Calculated properties

With DFT-r2SCAN, we obtain for an atomically thin sheet of ordered AlSe0.5S0.5 (-2% equibiaxial in-plane strain) an EA of 3.92 eV.

With DFT-PBE, we obtain for Mn2PCl (space group R-3m) (external pressure of 1.5 GPa) a cell length a of 3.675 angstrom, a lattice parameter c of 17.85 angstrom, a volumetric mass density of 4.206 g cm⁻³, a nearest-neighbor distance averaged over all atoms of 2.494 angstrom, a shortest center-to-vertex distance in the P coordination polyhedron of 2.372 angstrom and a distance from P to its farthest first-shell neighbor of 2.372 angstrom.

Calculations on KNCO (space group R3m) with DFT-PBEsol yield a frequency of the lowest Γ-point optical mode (negative values denote imaginary frequencies) of 116.0 1/cm, an orientationally averaged electronic relative permittivity εr,∞ of 2.078, a mean long-wavelength refractive index of 1.442 and a refractive index difference ne − no of 0.232.

Calculations on ordered Ta0.25Nb0.75N (space group R-3m) (external pressure of 3 GPa) with DFT-PBE yield a density of states within about 0.2 eV of the Fermi energy of 0.436 states/eV per atom.

With DFT-PBEsol, we obtain for AlB2As3 (space group P3m1) a bulk modulus B0 of 103 GPa.

With PET-MAD-S 1.6 (machine-learned potential), we obtain for NbSbCl (space group R3m) (remark: doubtful: it includes the strain energy of another functional's geometry) an E_f of -0.66 eV per atom.

Calculations on Li3BaGaTe4 (space group P-43m) with PET-OMAD-S (machine-learned potential) yield a stiffness matrix element C11 of 41.32 GPa, a stiffness matrix element C12 of 20.45 GPa and a stiffness matrix element C44 of -2.45 GPa.

With DFT-PBE, we obtain for InGaSe2 (space group I222) (remark: doubtful: it includes the strain energy of another functional's geometry) an E_f of -0.41 eV per atom.

Calculations on aluminum phosphide (AlP) (space group P63/mmc) with DFT-r2SCAN yield an E_f of -0.43 eV per atom. Experimentally, AlP (F-43m) has a formation enthalpy of -39.8 kcal/mol (298 K).

Calculations on Co4Rh3Al7 (space group P3m1) with DFT-PBE yield a volumetric mass density of 6.413 g cm⁻³, a nearest-neighbor distance averaged over all atoms of 2.480 angstrom, a cell length a of 2.773 angstrom, a lattice parameter c of 28.52 angstrom and a mean Rh-site bond distance (CN = 12) of 2.703 angstrom.

Calculations on Cr2SbTe (space group P-6m2) with DFT-HSE06 yield a calculated electronic band gap of 0.00 eV.

Calculations on In3GaAsP3 (space group Pmm2) with AM05 yield a calculated electronic band gap of 0.45 eV.

With DFT-r2SCAN, we obtain for WTiRu2O8 (space group P2/m) (-0.75% strain applied along the [001] axis) an atomic volume of 10.7 Å3/atom.

With DFT-PBEsol, we obtain for Sn7Si5 (space group P3m1) (external pressure of 1.5 GPa) a cell length a of 4.207 angstrom, a lattice parameter c of 21.32 angstrom, a volumetric mass density of 4.936 g cm⁻³, a nearest-neighbor distance averaged over all atoms of 2.568 angstrom, a shortest center-to-vertex distance in the Sn coordination polyhedron of 2.577 angstrom and a distance from Sn to its farthest first-shell neighbor of 2.759 angstrom.

With MACE-MPA-0 (machine-learned potential), we obtain for Au2Bi (space group Fd-3m) an atomic volume of 22.3 Å3/atom. As measured, it has a volume of 20.87 Å³/atom (diffraction).

Calculations on NaLiPd6 (space group C2/m) with PET-OMat-S (machine-learned potential) yield a frequency of the lowest Γ-point optical mode (negative values denote imaginary frequencies) of 71.10 1/cm.

With revPBE, we obtain for cubic CaVO3 (space group Pm-3m) a density of states within about 0.2 eV of the Fermi energy of 0.324 states/eV per atom and an electron spin polarization in an energy window around EF of 13.29 %.

Calculations on antifluorite dipotassium oxide (+1.6% strain applied along the [111] axis) with DFT (LDA) yield a low-frequency dielectric constant of 7.9. In experiments on unstrained K2O (Fm-3m), the static permittivity is 16 (at 450 MHz).

With MACE-MPA-0 (machine-learned potential), we obtain for KBiO2 (space group R-3m) (remark: without LO-TO splitting) an ω_max(Γ) of 360 1/cm.

With GFN1-xTB (tight binding), we obtain for ordered Si0.5Ge0.4Sn0.1 (space group R3m) (external pressure of 4 GPa) a density of states within about 0.2 eV of the Fermi energy of 0.088 states/eV per atom.

With DFT-r2SCAN, we obtain for ordered InP0.4Sb0.6 (space group Imm2) (-1% strain applied along the [010] axis) an atomic volume of 30.9 Å3/atom.

With DFT-PBEsol, we obtain for an atomically thin sheet of GeSb2S4 (+1% equibiaxial in-plane strain) (remark: doubtful) a work function φ of 5.15 eV.

Calculations on ordered Ba0.5Ca0.5TiO3 (space group P4mm) with DFT-PBE yield an atomic volume of 13.1 Å3/atom.

With DFT-PBEsol, we obtain for TiGeO4 (space group Cmmm) (+1% biaxial strain in the (010) plane, other dimensions held) (remark: doubtful) an orientationally averaged electronic relative permittivity εr,∞ of 6.069.